Simulation summary

- Ti2TaNi6Pt3 (No. 25): LDA E_form -0.56 eV/atom
- TiMoS3 (No. 11): GFN1-xTB (tight binding) (remark: doubtful: it relaxed to a cell whose proportions differ from the given one's by over 8%) cell volume per atom 18.3 Å3/atom
- Ti4C3Si MAX phase: PBEsol cell volume per atom 11.3 Å3/atom
- 21R-SiC (R3m): PBE theoretical band gap Eg 1.86 eV [experiment: band gap 2.86 eV (21R, exciton energy gap, at 4.2 or 6 K)]
- HfMn (No. 187): PBEsol (remark: not the ground state) cell volume per atom 17.4 Å3/atom
- PtBi2 (P31m), -3% biaxial strain in the (0001) plane, other dimensions held: PBE theoretical band gap Eg 0.00 eV [experiment: unstrained PtBi2 (trigonal layered, P31m): band gap 0 eV (metallic, no gap)]
- Cu2AuAl (F-43m): PBEsol crystal density 10.74 g/cc, mean nearest-neighbour distance 2.602 angstrom, length of lattice vector a 6.010 angstrom, ⟨dNN⟩ (Al site, 8-fold coordination) 2.602 angstrom
- MgCdSSe (No. 160), uniaxial [0001] strain of +2.4%: HSE06@PBE theoretical band gap Eg 2.54 eV
- B4NP2As (No. 38): PET-OMat-S (machine-learned potential) cell volume per atom 10.9 Å3/atom
- RbO (No. 189): PBEsol theoretical band gap Eg 2.00 eV
- Al: PBEsol crystal density 2.770 g/cc, mean nearest-neighbour distance 2.839 angstrom, length of lattice vector a 4.014 angstrom, ⟨dNN⟩ (Al site, 12-fold coordination) 2.839 angstrom [experiment: density 2.7 g/cm³ (cubic, 293 K), a = 4.05 Å (fcc, 298 K, X-ray diffraction)]
- NiPO3, two-dimensional (2D) nanosheet: r2SCAN (remark: not the ground state) electron affinity χ 5.42 eV
- NaGa4 (No. 139), -1.2% isotropic strain within the (001) plane: MACE-MPA-0 (machine-learned potential) energy difference ΔE with respect to the unstrained lattice 0.917 meV per atom, avg. in-plane stress (+ = tension) -0.589 GPa
- SnGe (No. 194): PBEsol DOS near EF (about ±0.2 eV) 0.510 states/eV per atom, average Fermi velocity 9.848 10⁵ m/s, Hill-averaged shear modulus GH 13.31 GPa, Young's modulus (Voigt–Reuss–Hill average) 36.86 GPa, energy relative to wurtzite 100.9 meV per atom, Hill-averaged Poisson ratio 0.384
- SiC3O8 (No. 5): PBEsol cell volume per atom 8.6 Å3/atom
- ZrSe2 (No. 14): HSE06 theoretical band gap Eg 1.02 eV [experiment: ZrSe2 (P-3m1): band gap 1.18 eV]
- c-BP, +3% isotropic strain within the (001) plane: PBE frequency of the lowest Γ-point optical mode (negative values denote imaginary frequencies) 760.1 cm-1
- In2ScAlN4 (No. 8), uniaxial [100] strain of +1%: AM05 theoretical minimum direct energy gap 1.456 eV
- Sb2S3, two-dimensional (2D) nanosheet: TPSS electron affinity χ 5.16 eV
- Ba2BiVO6 (No. 123): PET-OMat-S (machine-learned potential) bulk elastic modulus 113 GPa
- L10 FePt: PBE DOS near EF (about ±0.2 eV) 0.672 states/eV per atom, average Fermi velocity 5.023 10⁵ m/s, degree of spin polarisation around EF -41.09 %, largest atomic spin magnetic moment 2.944 μB, intraband plasma frequency ωp (isotropic average) 6.514 eV, ωp (basal plane) 6.759 eV [experiment: ordered moment 2.8 μB (for Fe, by neutron diffraction, on a bulk sample)]
- CaSnZr2O6 (No. 123): MACE-MPA-0 (machine-learned potential) E_form -2.82 eV/atom
- NaMgF3 (No. 62), uniaxial [100] strain of +3%: SevenNet-l3i5 (machine-learned potential) cell volume per atom 11.9 Å3/atom [experiment: unstrained NaMgF3 (Pnma): volume 11.17 Å³/atom (125 K, diffraction)]
- Sr3Zr2PbO9 (P4/mmm): r2SCAN theoretical band gap Eg 1.59 eV